Calculations on Ge3Si (C2/m) with GGA-PBEsol yield an atomic volume of 22 Å^3/atom.

With rev-vdW-DF2, we obtain for Al2Ge2Se2S3 (P3m1) an atomic volume of 20 Å^3/atom.

With DFT-LDA, we obtain for Bi1 Lu1 O6 Ti2 (P4/mmm) (P = 2 GPa) an atomic volume of 11 Å^3/atom.

Experimentally, unstrained Ba3 O9 Sr1 Ta2 (P63/mmc) has a volume of 16.34 Å³/atom (diffraction). Calculations on Ba3 O9 Sr1 Ta2 (P$\bar{3}$m1) (-1.5% biaxial strain parallel to (0001)) with MACE-MPA-0 (machine-learned potential) yield an atomic volume of 16 Å^3/atom.

Calculations on WSO6 (P4mm) with r²SCAN yield an atomic volume of 12 Å^3/atom.

In the lab, O2 Ti1 (P42/mnm) shows a volume of 10.41 Å³/atom (diffraction). Calculations on O2 Ti1 (C2/c) with GGA-PBEsol yield an atomic volume of 16 Å^3/atom.

Calculations on Bi1 Ge1 Sb1 Te4 (C2/m) (+0.5% biaxial strain parallel to (010)) with r²SCAN yield an atomic volume of 31 Å^3/atom.

With GGA-PBE, we obtain for Cd1 Fe1 Te2 (P$\bar{4}$m2) (+3% biaxial strain parallel to (001)) an atomic volume of 32 Å^3/atom.

In the lab, unstrained GaS (P63/mmc) shows a volume of 21.57 Å³/atom (diffraction). With PBE+D3, we obtain for β-GaS (-2.25% biaxial strain parallel to (0001)) an atomic volume of 21 Å^3/atom.

With PET-MAD-S 1.6 (machine-learned potential), we obtain for TiPdSi4 (F222) (at 20 GPa) an atomic volume of 12 Å^3/atom.

Measurements on unstrained ZnCO3 (R-3c) find a volume of 9.39 Å³/atom (diffraction). Calculations on smithsonite (ZnCO3) (R-3c) (+1.5% biaxial strain in the (10-10) plane) with GGA-PBEsol yield an atomic volume of 10 Å^3/atom.

Calculations on S1 Se1 Ti1 (P$\bar{3}$m1) with rev-vdW-DF2 yield an atomic volume of 20 Å^3/atom.